{"formula": "indium(II) oxide", "sg": "I4/mmm", "case": "biaxially strained by +1% in the (001) plane", "xc": "PET-OMAD-S+D3(BJ) (machine-learned potential)", "cell volume per atom [Å³ per atom]": 18}
{"formula": "TaMo3", "sg": "Cmcm", "xc": "EAM (force field)", "cell volume per atom [Å³ per atom]": 16}
{"formula": "Ag2CdSiSeTe3", "sg": "Cm", "case": "biaxially strained by -1.2% in the (100) plane", "xc": "PET-OMat-S (machine-learned potential)", "cell volume per atom [Å³ per atom]": 30}
{"formula": "Ir6Zn3AlGa2", "sg": "Immm", "xc": "PBEsol", "cell volume per atom [Å³ per atom]": 13}
{"formula": "InGaAl3As5", "sg": "R3m", "xc": "PBEsol", "cell volume per atom [Å³ per atom]": 24}
{"formula": "matlockite-type BaFCl", "sg": "P4/nmm", "expt.": "volume = 23.25 Å³/atom (diffraction)", "xc": "HSE12s", "cell volume per atom [Å³ per atom]": 23}
{"formula": "Mo2RuNi", "sg": "I4/mmm", "xc": "optPBE-vdW", "cell volume per atom [Å³ per atom]": 14}
{"formula": "Be2ZnSe3", "sg": "Cc", "xc": "PET-OMat-S (machine-learned potential)", "cell volume per atom [Å³ per atom]": 19}
{"formula": "MgZnPt2O6", "sg": "R3", "xc": "optB86b-vdW", "cell volume per atom [Å³ per atom]": 11}
{"formula": "TiRhCo2", "sg": "P4/mmm", "xc": "MACE-MPA-0 (machine-learned potential)", "cell volume per atom [Å³ per atom]": 13}
{"formula": "trihafnium tetranitride", "sg": "R-3m", "expt.": "Hf3N4 (I-43d): volume = 10.75 Å³/atom (diffraction)", "xc": "PBEsol", "cell volume per atom [Å³ per atom]": 12}
{"formula": "SrPtO3", "sg": "P63mc", "xc": "r2SCAN", "cell volume per atom [Å³ per atom]": 15}
{"formula": "Zn2TiGeO6", "sg": "R3", "xc": "HSE06", "cell volume per atom [Å³ per atom]": 10}
{"formula": "Ti3Ir2Pt", "sg": "P4/mmm", "case": "biaxially strained by +2.4% in the (001) plane", "xc": "HSE06", "cell volume per atom [Å³ per atom]": 15}
{"formula": "Al2B6N5P3", "sg": "P3m1", "xc": "r2SCAN", "cell volume per atom [Å³ per atom]": 9}
{"formula": "Sr2GaBiO6", "sg": "C2/m", "xc": "LDA", "cell volume per atom [Å³ per atom]": 13}
{"formula": "TaNb2Au6In3", "sg": "Cmmm", "xc": "HISS", "cell volume per atom [Å³ per atom]": 18}
{"formula": "SrPtGe3", "sg": "I4mm", "xc": "PBEsol", "cell volume per atom [Å³ per atom]": 20}
{"formula": "LiCdPSe4", "sg": "I-4", "xc": "BEEF-vdW", "cell volume per atom [Å³ per atom]": 28}
{"formula": "GeSiC", "sg": "P3m1", "case": "at 6 GPa", "xc": "r2SCAN", "cell volume per atom [Å³ per atom]": 13}
{"formula": "HgYAuGa", "sg": "F-43m", "xc": "rSCAN", "cell volume per atom [Å³ per atom]": 21}
{"formula": "Sr2CaAlN3", "sg": "P4/mmm", "xc": "r2SCAN", "cell volume per atom [Å³ per atom]": 18}
{"formula": "MgAgCuIn", "sg": "F-43m", "xc": "LDA", "cell volume per atom [Å³ per atom]": 16}
{"formula": "TiNbMo6", "sg": "Amm2", "xc": "r2SCAN", "cell volume per atom [Å³ per atom]": 16}
{"formula": "TlO3Br", "sg": "R3m", "xc": "BEEF-vdW", "cell volume per atom [Å³ per atom]": 21}
{"formula": "Ag2HfCl6", "sg": "R-3", "xc": "PBEsol", "cell volume per atom [Å³ per atom]": 24}
{"formula": "Mg2BiN", "sg": "R-3m", "xc": "PBEsol", "cell volume per atom [Å³ per atom]": 17}
{"formula": "WSb2", "sg": "I4/mcm", "xc": "r2SCAN", "cell volume per atom [Å³ per atom]": 21}
{"formula": "dinickel phosphide", "sg": "Fm-3m", "expt.": "Ni2P (P-62m): volume = 11.17 Å³/atom (diffraction)", "xc": "r2SCAN+rVV10", "cell volume per atom [Å³ per atom]": 12}
{"formula": "ordered Cs0.4Li0.6I", "sg": "C2/m", "xc": "PET-MAD-S 1.6 (machine-learned potential)", "cell volume per atom [Å³ per atom]": 39}
{"formula": "Mg3PtPd2", "sg": "P4/mmm", "xc": "MS-PBEl", "cell volume per atom [Å³ per atom]": 16}
{"formula": "Pb2TiNbO6", "sg": "P4/mmm", "xc": "mBEEF", "cell volume per atom [Å³ per atom]": 13}